First-principles data

compound & space group & functional & result & measured \\
\hline
Cd$_5$Te$_4$S & #160 & HSE06+SOC & thermoelectric power of the undoped crystal at 600 K with density-of-states scattering -670 μV K⁻¹; thermoelectric power of the undoped crystal at 900 K with density-of-states scattering -463 μV K⁻¹ & - \\
příbramite (copper antimony diselenide) & - & GW (G0W0@r²SCAN) & computed E$_{gap}$ 1.21 eV & optical gap = 1.04 eV (taken as an indirect gap, at an unstated temperature, by diffuse reflectance, on a powder) \\
Ca$_2$IrCdN & #123 & r2SCAN & Ir NQCC (absolute value) 806 MHz; max. NQR freq. (Ir) 403 MHz & - \\
Hf2Fe2CoIrAl2 & P-4m2 & r2SCAN & Ir-site V$_{zz}$ 1.85 ×10²¹ V/m²; asymmetry parameter η of the Ir EFG tensor 0.00; Ir NQCC (absolute value) 36.5 MHz; max. NQR freq. (Ir) 18.2 MHz & - \\